Computed values

We ran LDA on the Sb_Ge defect (site 3 of 3) in SnGe₅Te₆ [No. 6] (substitution level 1/10) and found that its calculated widest gap near the Fermi level is 0.229 eV and its calculated gap between filled and empty levels is 0.000 eV.
We ran HSE06 on the Sb_Bi defect (site 1 of 2) in Sr₂Bi₂O₇ [No. 74] (substitution level 1/8) and found that its calculated widest gap near the Fermi level is 1.796 eV and its calculated gap between filled and empty levels is 1.796 eV.
When MgGa2Se2Te2 [P1] is calculated with PBE0, the calculated widest gap near the Fermi level is 3.086 eV and the calculated gap between filled and empty levels is 3.086 eV.
Measurements on Bi2Se2Te (alloy, R-3m) find a band gap of 0.25 eV (ARPES at 10-80 K). When tetradymite-type Bi₂Se₂Te is calculated with vdW-DF2, the calculated widest gap near the Fermi level is 0.553 eV and the calculated gap between filled and empty levels is 0.553 eV.